Calculated properties

compound & space group & case & functional & result & experiment \\
\hline
γ-CuI & F-43m & - & r2SCAN+rVV10 & heat of formation -0.17 eV per atom & formation enthalpy = -67.8 kJ/mol (marshite, 298 K) \\
Ruddlesden–Popper Zr2Sr3O7 & Cmc21 & gap: G0W0 & the Bethe-Salpeter equation (on r2SCAN's bands, from G0W0's gap) & calculated first bright exciton energy (based on the G0W0 gap) 5.53 eV & - \\
In4Se3S & R3m & - & r2SCAN+rVV10 & net magnetic moment μ 0.00 μB per atom & - \\
Lu3AlN & Pm-3m & - & r2SCAN & minimum over directions of the r2SCAN phonon-limited resistivity ρ at 300 K 24.18 micro-ohm cm; ratio of the largest to the smallest principal resistivity calculated with r2SCAN 1; Ziman resistivity ρ_e-ph at T = 77 K (r²SCAN) 4.03 micro-ohm cm; temperature coefficient of resistivity (TCR) due to electron-phonon scattering at 300 K, calculated with r2SCAN 0.37 % per K; Drude relaxation time at 300 K 16.8 fs; r2SCAN plasma frequency 3.47 eV & - \\
alpha-Cu2BaSe2 & - & - & r2SCAN+rVV10 & atomic volume 21.3 A^3/atom & volume = 21.75 Å³/atom (diffraction) \\
brucite Mg(OH)2 & P-3m1 & - & r2SCAN & net magnetic moment μ 0.00 μB per atom & - \\
AuAgSe & Cmme & - & HSE06 & calculated direct band gap 1.93 eV; mass per unit volume 7.56 g/cm³; energy above the convex hull of competing phases -19 meV atom⁻¹ & - \\
minium (Pb3O4) & - & - & r2SCAN & mean effective mass m* of the heavier charge carrier 1.66 m₀ & - \\
chalcopyrite GaCuTe2 & - & - & r2SCAN+rVV10 with independent particles and HSE06's gap, where absorption reaches 1 per μm & absorption onset (α = 1 μm⁻¹) 1.45 eV & - \\
TiSr2GeO6 & Fm-3m & - & r2SCAN & atomic volume 11.4 A^3/atom & - \\
MoTaLiO6 & P-421m & - & r2SCAN & mass per unit volume 6.26 g/cm³; energy above the convex hull of competing phases 0 meV atom⁻¹; energy of cohesion 6.15 eV per atom & - \\
Al2Li & I4/mmm & - & r2SCAN & net magnetic moment μ 0.00 μB per atom & - \\